DFT results

* RhSc₈Gd₇O₁₆ [C2/m, no. 12]: DFT-HSE06 calculated E_gap 0.00 eV
* Al₃Hf₂C₄ [P6₃/mmc, no. 194], (0001) surface plane: RPBE DFT-RPBE adsorption energy E_ads of N -0.62 eV
* Ga₄CdAs₄Se [R3m, no. 160]: DFT-r2SCAN lowest formation energy of an AB + BA antisite defect pair 0.37 eV
* MoCaO₄ [P4/nbm, no. 125]: DFT-r2SCAN calculated E_gap 3.32 eV; vs measured: MoCaO4 (I41/a): band gap 4.76 eV (single crystal, optical absorption edge)
* Ga₅Ir₆Mg [Cmmm, no. 65]: DFT-r2SCAN formation energy -0.51 eV per atom
* ScCu₂O₄ [C2/c, no. 15]: DFT-r2SCAN V/N 9.9 Å³ per atom
* Al₂Se₃ [R3̄m, no. 166]: r²SCAN+D4 V/N 21.6 Å³ per atom; vs measured: Al2Se3 (Cc): volume 24.63 Å³/atom (diffraction)
* Ga₃Ti [Pm3̄m, no. 221]: DFT-r2SCAN V/N 15.4 Å³ per atom; vs measured: Ga3Ti (I4/mmm): volume 15.75 Å³/atom (diffraction)